Simulation summary

* Ta2OsIrGe2 [P-4m2]: PBE net moment 0.00 μB per atom
* Sm3NiAl3Ge2 [P-62m]: r2SCAN bulk modulus 88 GPa
* La2NiFeO6 [R-3], double counting: following, kelvin: 600: PBEsol+DMFT at 600 K, paramagnetic paramagnet's gap by DMFT 0.0 eV, mass enhancement by DMFT 7.0, electronic heat capacity coefficient γ by DMFT, per formula unit 43.8 mJ/(mol K²), paramagnet's largest lasting local moment along one axis by DMFT 4.0 μB, largest instantaneous local moment along one axis by DMFT 4.14 μB
* Ta3MoS8 [R3m]: r2SCAN+rVV10 density 6.47 g/cm³, cohesive energy 5.78 eV/atom, states at Fermi level 0.382 per eV per atom
* stetindite (cerium(IV) orthosilicate): PBE shear modulus 56.3 GPa, Young's modulus 150 GPa
* TmMg3 [C2/m]: PBE shear modulus 14 GPa, Young's modulus 36 GPa
* CuBe3S4 [Pmm2]: r2SCAN+rVV10 energy of formation -0.95 eV per atom
* half-Heusler LuNiSb: r2SCAN shear modulus 69 GPa, Young's modulus 169 GPa
* Li13Ga5 [P-3m1]: PBE volume 15.9 Å³ per atom
* TlCuFe2Te4 [Fmm2]: r2SCAN+rVV10 energy of formation -0.05 eV per atom
* VRuRhZn [F-43m]: r2SCAN density 10.05 g/cm³, cohesive energy 4.92 eV/atom, states at Fermi level 0.125 per eV per atom
* Na4CuNi3O8 [C2/m]: r2SCAN+U (remark: the magnetic order is undecided) net moment 0.06 μB per atom
* NaAuBr4 [P-1]: r2SCAN+rVV10 calculated band gap 1.16 eV
* vanadium monoantimonide (VSb) [Cmcm], without spin polarization: r2SCAN volume 19.9 Å³ per atom
* K3InP2 [Ibam]: r2SCAN+rVV10 density 2.64 g/cm³, energy above competing phases -21 meV/atom, cohesive energy 2.61 eV/atom [experiment: density = 2.58 g/cm³ (orthorhombic, X-ray density)]
* Ba2C2O [P-3m1]: r2SCAN density 4.81 g/cm³, energy above competing phases 142 meV/atom, cohesive energy 5.47 eV/atom
* GeO2 [P2/m]: HSE06 calculated band gap 3.84 eV [experiment: GeO2 (rutile, P42/mnm): band gap = 4.68 eV]
* LaCeOs4 [R-3m]: r2SCAN energy of formation -0.13 eV per atom
* U3Rh2AuZn3 [P-62m]: r2SCAN volume 19.4 Å³ per atom
* Cs2AgAsCl6 [P4mm]: r2SCAN electronic permittivity by r2SCAN 4.61
* ScTaPt2Sn2 [I-42d]: r2SCAN volume 20.7 Å³ per atom
* Rb2LiAlF6 [R-3m]: evGW0 calculated band gap 12.75 eV
* CsAuO2 [Cmcm]: HSE06 calculated band gap 3.33 eV
* A-type neodymium sesquioxide, without spin polarization: PBE volume 15.8 Å³ per atom [experiment: Nd2O3 (P321): volume = 15.35 Å³/atom (diffraction)]
* NaCaP [P-62m]: r2SCANh energy of formation -0.98 eV per atom
* vaterite-type yttrium orthoborate [C2/c]: HSE06 calculated least direct gap 7.20 eV
* InCrF6 [R-3]: r2SCAN+U energy of formation -2.94 eV per atom
* RbMn2O3(OH) [P-1]: r2SCAN+U+rVV10 net moment 0.00 μB per atom
* VIBr [Imma]: r2SCAN+U density 4.71 g/cm³, energy above competing phases 13 meV/atom
* ordered W0.6Mo0.4F3 [R-3m]: r2SCAN+U energy of formation -2.58 eV per atom
* Li3MgNi4O8 [R-3m]: r2SCAN volume 8.6 Å³ per atom
* platinum monohydride (PtH) [F-43m]: r2SCAN density 16.76 g/cm³, energy above competing phases 133 meV/atom, states at Fermi level 0.23 per eV per atom